DFT results

formula; space group; system; method; remark; result; lab value
cubic PbHfO3; Pm-3m; -; PBE; -; atomic volume 14 Å^3/atom; PbHfO3 (Pbam): volume = 13.97 Å³/atom (diffraction)
Ba3 Sn2; No. 96; -1% uniaxial deformation along [001]; LDA; doubtful: the k-points may have missed a band edge, or a crossing of bands; electron effective mass m* 1.03 m_e; -
TiW4Ru5; P4/mmm; +2.4% biaxial strain in the (001) plane; revTPSS; doubtful; E_strain 21.33 meV atom⁻¹; -
ordered Mg0.5Zn0.5O; No. 123; +3% axial strain along [110] at fixed cross-section; PBE; -; "E_strain 6.841 meV atom⁻¹; uniaxial stress (+ tensile, − compressive) 6.340 GPa"; -
VHI; P63/mmc; -; PBE; -; "unit-cell parameter a 4.800 Å; c 7.143 Å; density ρ 4.168 g/cm^3; mean nearest-neighbour distance 2.114 Å; d_min(V–first shell) 1.786 Å; longest V–neighbour distance in the first coordination sphere 1.786 Å"; -
Al2 As3 Bi2 In3; No. 160; -; PBE+D3(BJ); -; atomic volume 30 Å^3/atom; -
Al1 Cd1 Zr4; No. 187; -; PBEsol; -; "density ρ 6.744 g/cm^3; mean nearest-neighbour distance 2.811 Å; unit-cell parameter a 4.909 Å; c 5.950 Å; mean distance d_avg of the 11 nearest atoms from the Cd site 3.087 Å"; -
HfVO4; Pmn21; -; MACE-MPA-0 (machine-learned potential); -; atomic volume 13 Å^3/atom; -
ordered InP0.75As0.25; No. 156; -; r2SCAN+rVV10; -; electron effective mass m* 0.06 m_e; -
Ag1 Cs1 F2; No. 123; -; PBEsol; -; lowest Γ-point phonon frequency excluding acoustic modes (imaginary reported as negative) -171.0 1/cm; -
Ag1 Cd1 Cu1; No. 74; -1.5% uniaxial deformation along [001]; PBEsol; -; "longest Ag–neighbour distance in the first coordination sphere 3.048 Å; mean ε_trans 0.683 %"; -
h-BN; -; +2.4% uniaxial deformation along [11-20]; GW (G0W0 from PBE); -; theoretical direct band gap 5.028 eV; BN (hexagonal layered, P63/mmc): smallest direct gap = 6.36 eV (film, 300 K, photocurrent excitation spectroscopy)
Al2AsP; P3m1; -; PBE; -; atomic volume 22 Å^3/atom; -
ordered ZnSi0.5Ge0.5As2; No. 7; -; LDA; -; theoretical direct band gap 0.737 eV; -
O6 Si2 Ti1; No. 21; -0.8% uniaxial deformation along [010]; rigid-ion Morse (force field); -; "E_strain 0.278 meV atom⁻¹; uniaxial stress (+ tensile, − compressive) -0.706 GPa"; -
Ba2 O6 Sn1 Ti1; No. 225; +1.6% equibiaxial strain in (001), other strain components zero; PBEsol; -; theoretical direct band gap 2.735 eV; -
Ba1 S3 V1; No. 194; with the lattice vectors of BaHfS3; PBE; -; total magnetic moment per atom 0.2 μB per atom; -
Ag3 Au7 Bi3 Sn2; No. 156; at a pressure of 1.5 GPa; LDA (VWN); -; DOS near EF (about ±0.4 eV) 0.354 states/eV per atom; -
full-Heusler CrCo2Al; -; -; PBEsol; -; theoretical electronic band gap 0.0 eV; band gap = 0 eV (L2_1, metallic, no gap)
Mo1 Ru1; No. 123; -; RPBE; without LO-TO splitting; maximum zone-center phonon frequency (no LO-TO splitting) 203 1/cm; -
Ga1 In2 Sb3; No. 44; -; PBE; -; enthalpy of formation -0.1 eV per atom; -
ordered Zr0.5Hf0.5O2; No. 115; -; PBEsol; -; atomic volume 11 Å^3/atom; -
Al1 Sb1; No. 216; -; LAK; -; atomic volume 31 Å^3/atom; volume = 28.86 Å³/atom (diffraction)
MnNiTi2O6; R3; -; PBEsol; "not the ground state; doubtful: the gap is so narrow that the bands may be crossed or inverted"; theoretical electronic band gap 0.1 eV; -
PbSi5C3Ge3; P3m1; on the lattice of NbSi5C3Ge3; rev-vdW-DF2; -; "mean nearest-neighbour distance 2.196 Å; mean distance d_avg of the 10 nearest atoms from the Pb site 3.097 Å"; -
Co1 Mn1 Pr1; No. 46; -2.4% equibiaxial strain in (001); PBE; doubtful; total magnetic moment per atom 0.0 μB per atom; -
As1 Rb1 Se2 Sr3; No. 123; -; r2SCAN; -; atomic volume 37 Å^3/atom; -
O4 Ta1 Ti1; No. 65; -; PET-OMat-S (machine-learned potential); -; atomic volume 11 Å^3/atom; -
Cu1 O2 Zn1; No. 156; with the lattice vectors of CdZnO2; rVV10; doubtful: a control may not isolate what it is meant to, or may not be quite as described; total magnetic moment per atom 0.2 μB per atom; -
Nb2 Ru2 Ta1 W1; No. 99; -0.75% equibiaxial strain in (110); PBEsol; -; atomic volume 16 Å^3/atom; -
Mo1 N5 Ti4; No. 166; -; PBEsol; doubtful: it includes the strain energy of another functional's geometry; enthalpy of formation -1.9 eV per atom; -
Sc3 Zn1; No. 221; -; PBEsol; -; "DOS near EF (about ±0.2 eV) 1.371 states/eV per atom; ⟨vF⟩ 1.809 10⁵ m/s; G_VRH 37.73 GPa; isotropic Young's modulus in the Voigt–Reuss–Hill (VRH) scheme 94.67 GPa; elastic stiffness c11 104.4 GPa; elastic stiffness c12 44.17 GPa"; -